DFT results

[PBE0] TmNi2B2C in I4/mmm (remark: 4f moments left out): net magnetic moment μ = 0.05 μ_B/atom
[vdW-DF2] Tl3AsSe3 in R3m: cell length a = 10.595 Å, unit-cell parameter c = 7.489 Å [observed: a = 9.87, c = 7.094 Å (single crystal, single-crystal X-ray diffraction)]
[GGA-PBE] orthorhombic EuCdGeSe4 in Ama2: cell length a = 10.842 Å, lattice constant b = 10.729 Å, unit-cell parameter c = 6.743 Å [observed: a = 10.752, b = 10.627, c = 6.674 Å (293 K, X-ray diffraction, on the paper's own axes)]
[rev-vdW-DF2] zircon-type YbVO4: E_form = -2.88 eV/atom